{"compound": "ZrTe₂", "space_group": "C2/m", "method": "r2SCAN+rVV10", "enthalpy of formation [eV atom⁻¹]": -1.0, "experimental value": "ZrTe2 (P-3m1): formation enthalpy -294.1 kJ/mol, or -1.016 eV/atom (powder, 298.15 K, fluorine combustion calorimetry)"}
{"compound": "Sr₂AgZn₃Si₄", "space_group": "P4̄m2", "method": "DFT-r2SCAN", "enthalpy of formation [eV atom⁻¹]": -0.3}
{"compound": "KCaCoCl₅", "space_group": "C2/c", "method": "r2SCAN+U+rVV10", "enthalpy of formation [eV atom⁻¹]": -2.0}
{"compound": "ScCmGe₂O₇", "space_group": "C2", "method": "DFT-r2SCAN", "enthalpy of formation [eV atom⁻¹]": -2.7}
{"compound": "C6H8Cu2I2N2", "space_group": "P-1", "method": "r2SCAN+rVV10", "enthalpy of formation [eV atom⁻¹]": -0.1}
{"compound": "Cs₂H₂As₂O₇", "space_group": "C2/c", "method": "DFT-r2SCAN", "enthalpy of formation [eV atom⁻¹]": -1.6}
{"compound": "Pd₇As₂Se₂", "space_group": "C2/m", "method": "DFT-r2SCAN", "enthalpy of formation [eV atom⁻¹]": -0.3}
{"compound": "ScMo₆S₈", "space_group": "P1", "method": "DFT-r2SCAN", "enthalpy of formation [eV atom⁻¹]": -1.0}
{"compound": "HfTaPd₆", "space_group": "P6₃/mmc", "method": "DFT-r2SCAN", "enthalpy of formation [eV atom⁻¹]": -0.7}
{"compound": "C₁₈H₂₈Cl₄N₄O₁₀S₂Zn", "space_group": "P1̄", "method": "r2SCAN+rVV10", "enthalpy of formation [eV atom⁻¹]": -0.4}
{"compound": "K₂In₃Cl₈", "space_group": "C2/m", "method": "r2SCAN+rVV10", "enthalpy of formation [eV atom⁻¹]": -1.6}
{"compound": "ZrCuGaAl", "space_group": "Pmmm", "method": "DFT-r2SCAN", "enthalpy of formation [eV atom⁻¹]": -0.5}
{"compound": "La₂Pd₄GaP₃", "space_group": "P4̄m2", "method": "DFT-r2SCAN", "enthalpy of formation [eV atom⁻¹]": -1.0}
{"compound": "TiSnBi", "space_group": "Fddd", "method": "DFT-r2SCAN", "enthalpy of formation [eV atom⁻¹]": -0.2}
{"compound": "Y2S3", "space_group": "C2/c", "method": "r2SCAN+rVV10", "enthalpy of formation [eV atom⁻¹]": -2.4, "experimental value": "Y2S3 (P21/m): formation enthalpy -1180 kJ/mol (298 K)"}
{"compound": "CrF4", "space_group": "I41md", "method": "r2SCAN+U", "enthalpy of formation [eV atom⁻¹]": -2.6, "experimental value": "CrF4 (phase not stated): formation enthalpy -1248 kJ/mol"}